DFT results

TaFe6In [P4/mmm] by DFT-PBEsol -> ρ 10.29 g/cc, average nearest-neighbor distance 2.562 Å, unit-cell parameter a 3.623 Å, cell parameter along the c axis 7.759 Å, average In-site bond length (12 nearest neighbors) 2.622 Å
Bi2Ir2O7 (bismuth iridate) [Fd-3m], +0.75% biaxial strain in the (111) plane by DFT (r2SCAN) -> DOS near EF (about ±0.4 eV) 0.338 states/eV per atom, ΔE vs. the undeformed cell 1.327 meV/atom, mean in-plane stress σ∥ (positive = tensile) 2.506 GPa
HfZrSi2C4 [P3m1], +4.5% biaxial strain in the (0001) plane, other dimensions held by hybrid DFT (HSE06) -> computed smallest valence-to-conduction band gap at the same k-point 1.811 eV, median ħω of optical transitions 5.121 eV
CmS2 [P21/m], -0.8% uniaxial strain along [001] by PBEsol+D4 -> magnetic moment per atom 0.00 μB/atom
Co3AgCu4 [Cm], +2.25% shear strain between [100] and [010] by DFT (r2SCAN) -> magnetic moment per atom 0.68 μB/atom
Sr2Ti2SnO8 [C2/m], on the lattice of Ca2Ti2SnO8 by r2SCAN+rVV10 -> computed band gap 3.33 eV
Ni12Ag3Sn [P4/mmm] by optB88-vdW -> computed band gap 0.00 eV
MnCo5Sb [P4/mmm] by MACE-MPA-0 (machine-learned potential) -> E_f 0.13 eV atom⁻¹
HgBH5 [C2/c] by TASK -> computed smallest valence-to-conduction band gap at the same k-point 1.087 eV
C4H6O2S2 [P-1], at 4.5 GPa by r2SCAN+D3(BJ) -> cell volume per atom 8.7 Å3/atom [experiment: C4H6O2S2 (P-1) at ambient pressure: volume 10.92 Å³/atom (153 K, diffraction)]
Pd3In [Pm-3m] by DFT (LDA) -> elastic stiffness coefficient c44 80.54 GPa, νH 0.378, aggregate compressional wave velocity VP 4.670 km s⁻¹, polycrystalline transverse sound velocity 2.066 km s⁻¹, Debye temperature derived from elastic moduli 280.3 K
Zr2NbCo2 [Immm] by DFT-PBEsol -> unit-cell parameter a 3.779 Å, b 5.297 Å, cell parameter along the c axis 8.209 Å, ρ 7.947 g/cc, average nearest-neighbor distance 2.539 Å
La2YNi9 [R-3m], +1.12% shear strain between [0001] and [1-100] by DFT (r2SCAN) -> average nearest-neighbor distance 2.541 Å, minimum first-shell coordination distance d_min of Ni 2.408 Å, maximum first-shell Ni–neighbour separation r_max 2.623 Å
Zn5Se4Te [R3m] by MN12-SX -> computed smallest valence-to-conduction band gap at the same k-point 1.395 eV
Hf3ZrN2Te2 [P3m1] by DFT-PBEsol -> softest optical mode frequency at q = 0 (negative if unstable) 65.31 1/cm
NaAgMnTe2 [Cm], at 1.5 GPa by hybrid DFT (HSE06) -> maximum local spin moment 4.446 μB